According to DFT-PBEsol, Ga substituting for Zn in CoPtZn2 (Fm-3m) (1 in 16) (remark: doubtful) has a N(E) within ~0.4 eV of E_F of 0.611 states/eV per atom.
At the DFT (r2SCAN) level, the (100) surface of Fe8Pt (I4/mmm) (12.8 Å film) shows a WF of 3.84 eV.
At the GFN1-xTB (tight binding) level, monoclinic GaAlIn3BP6 (Cm, monoclinic) shows a volume of 22.1 Å3/atom.
According to AM05, arsenic incorporated on the ruthenium sublattice (AsRu) in tetragonal RuAl2 (I4/mmm, tetragonal) (site fraction 1/9) (remark: doubtful: it includes the strain energy of another functional's geometry) has an energy of substitution of 3.64 eV.
At the hybrid DFT (HSE06) level, the (100) surface of InSeO3F (P21/m) (8.4 Å film) shows an E_vac − E_CBM of 4.44 eV.
According to hybrid DFT (HSE06), cobalt incorporated on the tungsten sublattice (CoW) in hexagonal WAl5 (P6322, hexagonal) (12.5% Co-doped) has a N(E) within ~0.4 eV of E_F of 0.182 states/eV per atom.
According to DFT (r2SCAN), triclinic Rb6Ag3Cr3Se2Cl16 (P1, triclinic) (near configuration) has a calculated largest E_g near the Fermi energy of 0.636 eV and a calculated HOMO-LUMO gap of 0.636 eV.
According to MS0, palladium incorporated on the tin sublattice (PdSn) in stannite-type Cu2ZnSnS4 (site fraction 1/4) (remark: doubtful: it includes the strain energy of another functional's geometry) has an energy of substitution of 1.55 eV.
At the OFR2 level, Pb3SSe2 (P21/m) (remark: doubtful) shows a hole conductivity effective mass (directional harmonic mean) of 0.141 m₀.
According to MACE-MPA-0 (machine-learned potential), the (10-11) facet of rhombohedral Pt2Sn3 (R-3c, rhombohedral) (t_film = 11.1 Å) has a surface energy of 0.80 J/m2.
According to PET-OMat-S (machine-learned potential), the (010) facet of monoclinic Li2NiO3 (C2/m, monoclinic) (t_film = 8.4 Å) has a surface energy of 1.98 J/m2.
According to SOGGA, a neutral Si vacancy in Nb4ZnSi (P4/mcc) (24-atom cell, from the pure elements) (remark: doubtful: it includes the strain energy of another functional's geometry) has a defect formation enthalpy ΔH_f of 4.32 eV.
According to DFT (r2SCAN), orthorhombic ScPt2Ge (Cmcm, orthorhombic) has a K_0 of 171 GPa.
According to DFT-PBEsol, scandium incorporated on the titanium sublattice (ScTi) (next to 2 Au, 6 Ga and 4 Ti) in orthorhombic Ti6AuGa5 (Immm, orthorhombic) (site fraction 1/18) has a N(E) within ~0.4 eV of E_F of 0.846 states/eV per atom.
According to hybrid DFT (HSE06), a neutral missing sulfur atom (VS) in a sheet of ordered NiSe1.5S0.5 (36 atoms per supercell) has a calculated HOMO-LUMO gap of 0.000 eV.
At the DFT (r2SCAN) level, silver incorporated on the zinc sublattice (AgZn) in orthorhombic ZnSiN2 (site fraction 1/8) shows a cell length a of 5.252 Å, a cell length b of 6.332 Å, a unit-cell edge length c of 5.032 Å, an average distance from the impurity site to the 4 nearest atoms of 2.221 Å and a relative variation of the volume per atom of 1.780 %.
According to PET-OMat-S (machine-learned potential), a neutral La vacancy (7-fold site) in La3InSn3 (P-1) (28-atom cell, from the pure elements) has a defect formation enthalpy ΔH_f of 2.62 eV.
According to hybrid DFT (HSE06), a neutral P-on-In antisite (site 2 of 2) in In3AlP2As2 (C2) (32-atom cell) (remark: doubtful) has a calculated largest E_g near the Fermi energy of 0.209 eV and a net spin magnetisation per cell of 0.000 Bohr magnetons.
According to DFT-PBEsol, iridium incorporated on the platinum sublattice (IrPt) (site 5 of 6) in monoclinic Pt6Pd4Si5 (C2, monoclinic) (site fraction 1/12) has an energy of substitution of 0.03 eV.
According to PET-OMat-S (machine-learned potential), a neutral missing sulfur atom (VS) (site 2 of 2) in monoclinic YAgS2 (C2/m, monoclinic) (pure-element reservoirs, 32-atom supercell) has a defect formation enthalpy ΔH_f of 2.89 eV.
At the DFT-PBEsol level, triclinic CaNbO4 (P-1, triclinic) (remark: without LO-TO splitting) shows an ω_max(Γ) of 953 cm⁻¹.
According to DFT (r2SCAN), monoclinic Ir2W2PO9 (Pm, monoclinic) (middle impurity pair) (remark: doubtful) has a defect pairing energy (negative when pairing is favourable) of -0.886 eV.
According to DFT (LDA), an ultrathin sheet of rhombohedral GeSe (R-3m, rhombohedral) (3-layer stack) (remark: doubtful) has an E_vac − E_CBM of 3.64 eV. Experiment gives GeSe (Pnma) an electron affinity of 4.27 eV (ionisation energy less the band gap).
According to DFT-PBEsol, monoclinic Ag2Cr2SnS6 (C2/m, monoclinic) has an E_f of -0.44 eV per atom.